Computed values

Calculations on ilmenite-type ZnTiO3 (R-3) (uniaxial [0001] strain of +2.25%) with HSE06+BSE yield a lowest direct exciton binding energy of 0.414 eV, a photon energy of the first optically allowed exciton resonance of 4.380 eV and an index of refraction at 589 nm (excitons included) of 2.396.
With CHGNet 0.3.0 (machine-learned potential), we obtain for D1a WNi4 (uniaxial [100] strain of +1%) a strain energy of 0.349 meV/atom and a stress along the uniaxial loading direction (positive for tension) of 1.077 GPa.
Calculations on trigonal Cd3ZnSe3Te (P3m1) with DFT (LDA) yield a hole effective mass mh* harmonically averaged over directions of 0.162 m_0.
Calculations on AuAsO2 (P21/m) (-0.8% biaxial strain in the (001) plane) with DFT (PBEsol) yield an εs of 24.0.
With DFT (PBEsol), we obtain for trigonal HfV4Se10 (P-3m1) (remark: doubtful: it includes the strain energy of another functional's geometry) an E_form of -0.79 eV atom⁻¹.
Calculations on monoclinic SiO2 (Cc) with DFT (PBEsol) yield a cell volume per atom of 15.5 Å^3/atom. When it is measured, the volume is 14.74 Å³/atom (diffraction).
With PBEsol+SOC, we obtain for hexagonal RuB (P6_3/mmc) an E_form of -0.18 eV atom⁻¹.
With DFT (PBEsol), we obtain for tetragonal K4Li4Se3S (I4mm) a ρ_calc of 2.711 g cm⁻³, a mean distance to the closest neighbouring atom of 2.789 Å, a cell parameter a of 6.242 Å, a lattice constant c of 14.24 Å, a mean nearest-neighbour (NN) distance of selenium for a coordination number of 4 of 2.622 Å and a mean nearest-neighbour (NN) distance of sulfur for a coordination number of 4 of 2.512 Å.
Calculations on orthorhombic IrPt2Cu (Pmmm) with OFR2 yield a calculated band gap of 0.00 eV.
With hybrid DFT (HSE06), we obtain for tetragonal ZrRu2Sb (P4/mmm) an electronic density of states near the Fermi level (within about 0.2 eV) of 0.248 states/eV per atom and a mean Fermi velocity ⟨vF⟩ of 5.833 10⁵ m/s.
With SevenNet-l3i5 (machine-learned potential), we obtain for SnTaNbO6 (Cm) (-0.5% biaxial strain in the (001) plane) (remark: without LO-TO splitting) a highest-frequency Γ mode without LO–TO splitting of 798 cm^-1.
With PET-OMAD-S (machine-learned potential), we obtain for tetragonal YAuIn5 (P4/mmm) (remark: without LO-TO splitting) a highest-frequency Γ mode without LO–TO splitting of 162 cm^-1.
Calculations on rhombohedral MgLaAg2 (R-3m) with PET-OMAD-S (machine-learned potential) (remark: without LO-TO splitting) yield a highest-frequency Γ mode without LO–TO splitting of 223 cm^-1.
With DFT (LDA), we obtain for trigonal BaCaLi2Zn2 (P-3m1) a calculated band gap of 0.00 eV.
With DFT (r2SCAN), we obtain for cubic Ga4Sb3P (P-43m) (-4.5% strain along the [111] axis, no transverse cell relaxation) an electronic density of states near the Fermi level (within about 0.2 eV) of 0.012 states/eV per atom, a strain energy of 21.80 meV/atom and a stress along the uniaxial loading direction (positive for tension) of -5.990 GPa.
Calculations on Ga6P5As (P-4m2) with DFT (r2SCAN) (remark: without LO-TO splitting) yield a highest-frequency Γ mode without LO–TO splitting of 388 cm^-1.
Calculations on AlB2-type HfB2 (P6/mmm) with PET-OMAD-S (machine-learned potential) yield a frequency of the lowest Γ-point optical mode (negative values denote imaginary frequencies) of 416.0 cm^-1.
Calculations on orthorhombic LiAgS (Cmme) with MACE-MPA-0 (machine-learned potential) yield a Hill shear modulus of 13.11 GPa, a Hill-averaged Young's modulus of 35.17 GPa, a Poisson's ratio (Hill) of 0.342, a longitudinal acoustic velocity (polycrystalline average) of 3.642 km s⁻¹, a polycrystalline transverse sound velocity of 1.787 km s⁻¹ and a Debye temperature from elastic constants of 220.8 K.
With MS0, we obtain for tetragonal ZnFe7N2 (I4/mmm) (remark: doubtful: it includes the strain energy of another functional's geometry) an E_form of 0.05 eV atom⁻¹.
With RPA@r²SCAN, we obtain for orthorhombic BaPb2F6 (Immm) an E_form of -3.00 eV atom⁻¹.
Calculations on trigonal SrLa2Se3 (P-3m1) with MS0 yield an E_form of -2.12 eV atom⁻¹.
Calculations on Hg4S2SeTe (I-42m) with Stillinger-Weber (force field) yield a cell volume per atom of 27.8 Å^3/atom.
Calculations on hexagonal AgAlO2 (P6_3/mmc) with r²SCAN+D4 yield a calculated band gap of 1.94 eV. Experimentally, AgAlO2 (Pna21) has a band gap of 2.83 eV.
With DFT (r2SCAN), we obtain for C40 VSi2 (P6_422) an electronic density of states near the Fermi level (within about 0.2 eV) of 0.545 states/eV per atom.
With BLYP, we obtain for CaPbF6 (Fm-3m) (at 8 GPa) a frequency of the lowest Γ-point optical mode (negative values denote imaginary frequencies) of -105.7 cm^-1, an average electronic part of the relative permittivity of 2.111, a directionally averaged long-wavelength refractive index of 1.453 and a double refraction (ne − no) of 0.000.
With vdW-DF3-opt1, we obtain for tetragonal Al2CO (I-42d) an electron band mass of 0.37 m_0.
Calculations on MnAl (Pm-3m) (-0.8% biaxial strain in the (110) plane) with DFT (r2SCAN) yield a ρ_calc of 4.925 g cm⁻³, a mean distance to the closest neighbouring atom of 2.609 Å, a shortest bond length from Al to its first coordination sphere of 2.609 Å, a maximum first-shell bond length around aluminum of 2.627 Å and an ε⊥ (normal to the (110) plane) of 0.244 %. Measurements on unstrained MnAl (τ (L1_0), P4/mmm) find a density of 5.2 g/cm³.
With DFT (r2SCAN), we obtain for Sc4TiVPt6 (C2/m) a ρ_calc of 11.89 g cm⁻³, a mean distance to the closest neighbouring atom of 2.730 Å, a cell parameter a of 8.675 Å, a lattice constant b of 7.001 Å, a lattice constant c of 6.860 Å and an angle β between the conventional lattice vectors a and c of 103.7 deg.
With SOGGA, we obtain for orthorhombic InAl2NAs2 (Imm2) (-2.25% biaxial strain parallel to (100)) a strain energy of 10.89 meV/atom and a mean in-plane stress σ∥ (positive = tensile) of -3.960 GPa.
Calculations on tetragonal SnSiGe2 (P-4m2) (-1.5% biaxial strain parallel to (001)) with DFT (PBEsol) yield a cell volume per atom of 24.2 Å^3/atom.
Calculations on rhombohedral RbWF6 (R-3) with hybrid DFT (HSE06) (remark: doubtful: the run may have ended in a false, metastable or unconverged electronic or spin state) yield a stiffness matrix element C11 of -36.00 GPa, a stiffness matrix element C12 of 57.59 GPa, a stiffness matrix element C13 of 3.81 GPa, a stiffness matrix element C33 of 15.70 GPa and a stiffness matrix element C44 of -36.30 GPa.
With DFT (PBEsol), we obtain for rhombohedral Cd4BeS4Se (R3m) an incompressibility of 62 GPa.